Calculated properties

Formula & Symmetry & System & measured & Functional & Remark & Result \\
\hline
tetragonal FOY(001) surface & - & terminated by F over Y & - & r2SCAN & - & outward relaxation of surface F atoms relative to the slab center -0.23 Å \\
baddeleyite-type NOTa & - & nickel incorporated on the tantalum sublattice & - & r2SCAN with HSE06 band edges & further charges may be stable & transition level ε(2-/3-) measured from the VBM 2.00 eV; transition level ε(2-/3-) measured down from the CBM 1.13 eV \\
tetragonal MoO6ScZr(110) surface & P42nm & terminated by O over 2 O, from the bulk band edges & - & HSE06 & - & valence band maximum below the vacuum level 6.46 eV \\
sapphire (Al2O3) & - & zinc incorporated on the aluminum sublattice next to carbon incorporated on the aluminum sublattice & - & HSE06 & C_Al–Zn_Al(-6) has rearranged away from the named sites; the host may rearrange around C_Al–Zn_Al(-6); C_Al–Zn_Al(-6) may not be converged; the host may rearrange around C_Al(-3) & complex binding energy (positive if bound) for C_Al^3- + Zn_Al^- + 2 e⁻ -> (C_Al-Zn_Al)^6- 2.22 eV \\
cubic ordered Ga0.25Al0.75P & P-43m & phosphorus interstitial & - & r2SCAN with HSE06 band edges & - & number of singly occupied orbitals in the +3 charge state 0.00; number of singly occupied orbitals in the +1 charge state 0.00; number of singly occupied orbitals in the 0 charge state 1; number of singly occupied orbitals in the -1 charge state 0.00 \\
hexagonal NTa & P-62m & dilute Zn solute & - & r2SCAN & it replaces Ta; with a chemical potential of -1.69 eV for the replaced atom & solution energy relative to the elemental solute 1.70 eV \\
orthorhombic K2Te3(201) surface & Pnma & terminated by 2 Te over Te, from the bulk band edges & - & HSE06 & - & valence band maximum below the vacuum level 4.63 eV \\
α-quartz GeO2 & - & hydrogen interstitial defect & - & PBE0 & - & metastable transition level ε(+/0) measured from the VBM 5.56 eV \\
orthorhombic HgP2(100) surface & Pna21 & terminated by Hg over P, from the bulk band edges & - & HSE06 & - & valence band maximum below the vacuum level 5.14 eV \\
LaPdSbO6 & P312 & self-trapped hole & - & r2SCAN & - & polaron stabilization energy 0.40 eV; Et − Ev 1.02 eV; lattice deformation energy 0.62 eV; barrier height for site-to-site hopping 0.04 eV \\
β-SeSn(111) surface & - & terminated by SeSn over SeSn, from the bulk band edges & SeSn (orthorhombic (GeS-type, Pnma)): ionisation energy 4.92 eV ((100) face, XPS secondary cut-off) & r2SCAN+rVV10 & - & valence band maximum below the vacuum level 4.58 eV \\
monoclinic Li2Se4SnZn & Pc & nitrogen incorporated on the selenium sublattice, 2a site at (0.12, 0.18, 0.5) & - & r2SCAN with HSE06 band edges & further charges may be stable & ZPL (e⁻ capture at q = 0) 1.69 eV; relaxation energy for electron capture in charge state 0 0.46 eV; mean phonon energy ħω for electron capture at q = 0 35 meV; lower bound on the HR factor for electron capture at charge 0 13.1; classical barrier for nonradiative electron capture in the 0 charge state 0.84 eV; luminescence band maximum for radiative capture of an electron by the defect with charge 0 1.24 eV \\